* L12 PtNi3 in Pm-3m, -1% biaxial strain in the (110) plane: HSE06 (remark: doubtful: the cell isn't fully relaxed) calculated Eg 0.00 eV
* Sc2GeSe in R-3m: r2SCAN-L calculated Eg 0.00 eV
* ScMoN3 in Ama2, ε_biax = +1.5% in the (100) plane: HSE06 calculated Eg 1.70 eV
* sphalerite-type CdSe, ε_biax = +2% in the (110) plane: PBE0 calculated Eg 1.71 eV [experimental value: unstrained CdSe (zincblende, F-43m): band gap = 1.67 eV]
* Ga2In2BN5 in Imm2: DD-RSH-CAM calculated Eg 2.07 eV
* ordered Mg0.2Cd0.8S in Imm2: BEEF-vdW calculated Eg 1.43 eV
* Al2BP3 in P3m1, +1% uniaxial strain along [0001]: HSE06 calculated Eg 1.76 eV
* K2S in Fm-3m: HSE06 calculated Eg 3.27 eV
* CdSnGe2As4 in I-4: HSE06 calculated Eg 0.00 eV
* Cd4Zn2Se3STe2 in C2: evGW@r2SCAN calculated Eg 1.71 eV
* Zr3Se5Te in P3m1: HSE06+D3(BJ) calculated Eg 0.00 eV
* Li2PbF6 in P-31m: vdW-DF2 calculated Eg 2.44 eV
* In2GaAs2Sb in P1: rMGGAC calculated Eg 0.86 eV
* zinc-blende ZnS in F-43m: HISS calculated Eg 3.92 eV [experimental value: band gap = 3.6 eV (sphalerite, at Γ)]
* ZrIr2Zn in P4/mmm, ε_biax = +1.5% in the (110) plane: PBEsol calculated Eg 0.00 eV
* YZrB4 in Immm: HSE06 calculated Eg 0.00 eV
* ordered In1.5Al0.5PN in Cmm2: HSE06 calculated Eg 0.00 eV
* MgB2C2 in Pnnm, at 10 GPa: HSE06 calculated Eg 1.89 eV
* ordered Ga0.5In0.5F2 in C2/c: HSE06 calculated Eg 3.26 eV
* Ca3AlGa2Si2NbO14 in C2, uniaxial strain ε = -0.5% along [100]: PBEsol calculated Eg 3.77 eV
* GaAl2N3 in P-3m1, under 2 GPa pressure: DSH calculated Eg 4.93 eV [experimental value: GaAl2N3 (alloy, P63mc): band gap = 4.87 eV (film, optical transmittance and reflectance)]
* Mg2CuAgAl2 in C2/m: r2SCAN calculated Eg 0.00 eV
* purple plague (AuAl2), ε_biax = -1.2% in the (001) plane: HSE06 calculated Eg 0.00 eV [experimental value: unstrained AuAl2 (Fm-3m): band gap = 0 eV (a metal, no gap)]
* sinoite (Si2N2O), ε_biax = -3% in the (010) plane: HSE06 calculated Eg 7.17 eV